{"compound": "strontium stannate", "space_group": "P4/mbm, no. 127", "system": "-2.25% biaxial strain in the (001) plane", "method": "PBE", "mean electron mass [m_e]": 0.28}
{"compound": "sodium niobate", "space_group": "R3m, no. 160", "system": "+1.5% biaxial strain in the (0001) plane", "lab value": "unstrained NaNbO3 (Pbcm): volume = 11.92 Å³/atom (diffraction)", "method": "r2SCAN", "volume [Å³/atom]": 12.7}
{"compound": "Fe4CoPdNi2", "space_group": "P4/mmm, no. 123", "method": "MACE-MPA-0 (machine-learned potential)", "remark": "doubtful: it relaxed to a cell whose proportions differ from the given one's by over 8%; without LO-TO splitting", "top optical phonon [cm-1]": 254}
{"compound": "B1 aluminum nitride", "system": "at 3 GPa", "lab value": "AlN (P63mc) at ambient pressure: band gap = 6.02 eV", "method": "GW (G0W0@PBE)", "calculated band gap [eV]": 6.22}
{"compound": "proustite silver thioarsenite", "system": "-2.4% biaxial strain in the (0001) plane", "lab value": "unstrained Ag3AsS3 (R3c): volume = 21.03 Å³/atom (300 K, diffraction)", "method": "PET-OMAD-S (machine-learned potential)", "volume [Å³/atom]": 20.3}
{"compound": "Ag2TaNbO6", "space_group": "R3", "system": "+3% biaxial strain in the (0001) plane", "method": "PBEsol", "remark": "doubtful", "hole mass (harmonic mean over directions) [m_e]": 2.515}
{"compound": "BAlAsSb", "space_group": "R3m", "method": "PET-OMat-S (machine-learned potential)", "bulk modulus [GPa]": 76}
{"compound": "cubic boron arsenide", "space_group": "F-43m, no. 216", "lab value": "highest zone-centre phonon = 698 cm⁻¹ (zinc blende, single crystal, 294 K, Raman spectroscopy)", "method": "GFN1-xTB (tight binding)", "remark": "without LO-TO splitting", "top optical phonon [cm-1]": 703}
{"compound": "Hf2TiTe6", "space_group": "P-3m1", "method": "PET-OMAD-S (machine-learned potential)", "remark": "doubtful: it includes the strain energy of another functional's geometry", "energy of formation [eV/atom]": -0.78}
{"compound": "ZrNiSi2", "space_group": "Pmn21, no. 31", "system": "-1% biaxial strain in the (010) plane", "method": "PBEsol", "longest distance from Ni to its first shell of neighbours [Å]": 2.587, "strain normal to the (010) plane [%]": 1.099}
{"compound": "BiSb3Se4Te2", "space_group": "Pm, no. 6", "method": "optB88-vdW", "calculated band gap [eV]": 0.26}
{"compound": "Pt4Pd2Ge3", "space_group": "Amm2", "method": "r2SCAN", "density of states within about 0.2 eV of the Fermi level [states/eV per atom]": 0.251}
{"compound": "Mg2MoB6", "space_group": "P6/mmm, no. 191", "method": "PET-OMat-S (machine-learned potential)", "shear modulus (Hill average) [GPa]": 141.7, "Young's modulus (Hill average) [GPa]": 339.6, "elastic constant C11 [GPa]": 507.8, "elastic constant C12 [GPa]": 67.34, "elastic constant C13 [GPa]": 68.92, "elastic constant C33 [GPa]": 305.4}
{"compound": "Cd3S2Se", "space_group": "Cm", "method": "vdW-DF2", "volume [Å³/atom]": 29.6}
{"compound": "ordered NbAs0.25P0.75", "space_group": "C2, no. 5", "system": "-1% uniaxial strain along [010]", "method": "PBE", "longest distance from Nb to its first shell of neighbours [Å]": 2.593, "mean transverse strain [%]": 0.257}
{"compound": "Ta7NbC2N2", "space_group": "Pm, no. 6", "system": "-2.4% biaxial strain in the (010) plane", "method": "r2SCAN", "lattice constant a [Å]": 4.782, "lattice constant b [Å]": 3.158, "lattice constant c [Å]": 10.50, "density [g/cm³]": 14.78, "mean distance to the nearest neighbour [Å]": 2.131, "shortest distance from C to its first shell of neighbours [Å]": 2.137}
{"compound": "BaSrCuO3", "space_group": "Imm2, no. 44", "system": "-2% biaxial strain in the (001) plane", "method": "PBE", "longest distance from O to its first shell of neighbours [Å]": 2.010, "strain normal to the (001) plane [%]": 1.557}
{"compound": "PtSSe", "space_group": "P21/m, no. 11", "method": "LDA (VWN)", "remark": "doubtful", "density of states within about 0.2 eV of the Fermi level [states/eV per atom]": 0.172}
{"compound": "TiSeS", "space_group": "P3m1, no. 156", "method": "r2SCAN", "remark": "doubtful", "density of states within about 0.2 eV of the Fermi level [states/eV per atom]": 0.137}
{"compound": "ordered In0.5Al0.5N", "space_group": "P3m1, no. 156", "method": "PBE+D3(BJ)", "hole mass (harmonic mean over directions) [m_e]": 0.428}
{"compound": "Th2MnN3", "space_group": "C2/m, no. 12", "method": "PBEsol", "energy of formation [eV/atom]": -1.52}
{"compound": "2H-zinc sulfide", "system": "+1.5% biaxial strain in the (10-10) plane, other dimensions held", "lab value": "unstrained ZnS (P63mc): electron mass = 0.28 m_e (experimental value quoted from Madelung's 1992 compilation)", "method": "SCAN", "mean electron mass [m_e]": 0.19}
{"compound": "CoNi3Cu2Sn2", "space_group": "Pm", "system": "+0.8% biaxial strain in the (010) plane", "method": "PBEsol", "lattice constant a [Å]": 4.644, "lattice constant b [Å]": 4.193, "lattice constant c [Å]": 5.290, "density [g/cm³]": 9.665, "mean distance to the nearest neighbour [Å]": 2.557, "shortest distance from Sn to its first shell of neighbours [Å]": 2.615}
{"compound": "HfSnO4", "space_group": "Cmmm, no. 65", "system": "+2% biaxial strain in the (001) plane", "method": "HSE06@PBE", "calculated smallest direct gap [eV]": 3.989}